DFT results

formula	symmetry	case	functional	remark	result	measured
tetragonal BaYSe$_2$F	P4/mmm	biaxial ε$_∥$ = -1%, (001) plane	GGA-PBEsol	without LO-TO splitting	highest Γ-point phonon frequency 427 cm⁻¹	-
monoclinic Ag$_3$SiF$_7$	Cm	+4.5% biaxial strain in (100), no Poisson relaxation	HSE	-	computed lowest direct bandgap 3.380 eV	-
Cs2MgTiTe4	I-42m	-	GGA-PBEsol	-	bulk modulus 18 GPa	-
monoclinic W$_3$Si$_2$Ge$_4$	C2	-	HISS	-	atomic volume 14.2 Å³ per atom	-
Hf3TiS8	R-3m	-	HSE	-	computed band-gap energy 0.94 eV	-
tetragonal RhZn$_2$In	I$\bar{4}$m2	-	DFT-LDA	-	atomic volume 14.7 Å³ per atom	-
tetragonal GeSi$_4$	I$\bar{4}$m2	0.5 GPa	MS1	-	atomic volume 20.5 Å³ per atom	-
Pt3Mg	Cmmm	-	rev-vdW-DF2	-	E$_{form}$ -0.54 eV per atom	Pt3Mg (Pm-3m): formation enthalpy -178 kJ/mol, or -0.4612 eV/atom (powder, 298 K, solution calorimetry in tin)
monoclinic ScNbO$_4$	C2/c	-	HSE	-	computed band-gap energy 4.92 eV	ScNbO4 (monoclinic wolframite-type, P2/c): band gap 4.8 eV (powder, UV-vis diffuse reflectance)
tetragonal V$_5$Al	P4/mmm	-	GGA-PBEsol	-	C$_{33}$ 251.8 GPa; C$_{44}$ 19.94 GPa; VRH Poisson's ratio 0.386; longitudinal sound velocity v$_l$ (polycrystalline) 6.306 km/s; transverse wave speed c$_T$ in a polycrystalline solid 2.714 km/s; elastic Debye temperature θ$_D$ 385.1 K	-
InMnVF6	P312	-	r²SCAN	doubtful: the run may have ended in a false, metastable or unconverged electronic or spin state	frequency of the lowest Γ-point optical mode (negative values denote imaginary frequencies) -573.4 cm⁻¹	-
Mg4Sc4ZnCu	Cmmm	-	SevenNet-l3i5 (machine-learned potential)	doubtful: it relaxed to a cell whose proportions differ from the given one's by over 8%	atomic volume 21.6 Å³ per atom	-
tetragonal CsRbOsO$_4$	I$\bar{4}$	-	GGA-PBEsol	-	E$_{form}$ -1.40 eV per atom	-
Si7C	P-4m2	at 10 GPa	HSE	-	electronic DOS in a window of about ±0.2 eV centered on the Fermi energy 0.015 states/eV per atom	-
Hf3ZrCN3	Pm-3m	-	PET-OMAD-S (machine-learned potential)	-	E$_{form}$ -1.76 eV per atom	-
Ag2CdGeS2Te2	C2	-	HSE	-	atomic volume 27.4 Å³ per atom	-
orthorhombic Nb$_2$Ru$_2$CN$_2$	Imm2	-	PET-MAD-S 1.6 (machine-learned potential)	-	E$_{form}$ -0.26 eV per atom	-
LiMn3S4F2	P-3m1	-1% uniaxial strain along [11-20]	rVV10	-	frequency of the lowest Γ-point optical mode (negative values denote imaginary frequencies) 29.22 cm⁻¹	-
Mg2Cd2HgSeTe4	Cm	-3% biaxial strain in the (010) plane, other dimensions held	SCAN+rVV10	-	computed band-gap energy 1.17 eV	-
BaMg2O3	Immm	at 4 GPa	r²SCAN+D3(BJ)	without LO-TO splitting	highest Γ-point phonon frequency 567 cm⁻¹	-
La5ScIn2N2	I4/mmm	-	r²SCAN	-	atomic volume 25.5 Å³ per atom	-
tetragonal Ti$_3$Cu$_4$	I4/mmm	biaxial ε$_∥$ = +2%, (001) plane	r²SCAN+D3(BJ)-ATM	-	magnetization M 0.06 μB/atom	-
anti-CdI2-type Ti$_2$O	P$\bar{3}$m1	-	HSE	without LO-TO splitting	highest Γ-point phonon frequency 505 cm⁻¹	-
tetragonal Ag$_2$NaNbSe$_4$	I$\bar{4}$2m	using the K$_2$NaNbSe$_4$ cell parameters	GGA-PBEsol	-	average nearest-neighbor distance 2.714 Å; ⟨d$_{NN}$⟩ (Ag site, 14-fold coordination) 3.638 Å	-
rhombohedral KYSSe	R3m	-	GGA-PBEsol	-	C$_{33}$ 70.77 GPa; C$_{44}$ 27.16 GPa; VRH Poisson's ratio 0.237; longitudinal sound velocity v$_l$ (polycrystalline) 4.626 km/s; transverse wave speed c$_T$ in a polycrystalline solid 2.716 km/s; elastic Debye temperature θ$_D$ 300.8 K	-
CsAlF4	P4/mmm	-	GGA-PBEsol	-	atomic volume 15.0 Å³ per atom	CsAlF4 (P-62m): volume 16.12 Å³/atom (diffraction)
trigonal W$_3$SSe$_5$	P3m1	using the Zr$_3$SSe$_5$ cell parameters	HSE	-	computed band-gap energy 0.00 eV	-
tetragonal Ga$_2$AlAs$_3$	I$\bar{4}$m2	biaxial ε$_∥$ = +2%, (001) plane	HSE	-	computed band-gap energy 1.44 eV	-
orthorhombic YMoN$_3$	Pmc2$_1$	-	HSE	-	E$_{form}$ -0.91 eV per atom	-
rhombohedral NiPtF$_6$	R$\bar{3}$	+1.5% biaxial strain in (10$\bar{1}$0), no Poisson relaxation	HSE	-	highest spin moment of any atom 1.807 μB; strain energy 1.966 meV atom⁻¹; avg. in-plane stress (+ = tension) 1.621 GPa	-
orthorhombic HfCuPtPd	Pmmm	-	SevenNet-l3i5 (machine-learned potential)	-	E$_{form}$ -0.74 eV per atom	-
rhombohedral InGa$_4$P$_5$	R3m	+2% [0001] uniaxial strain, lateral dimensions fixed	SG4	-	computed band-gap energy 0.99 eV	-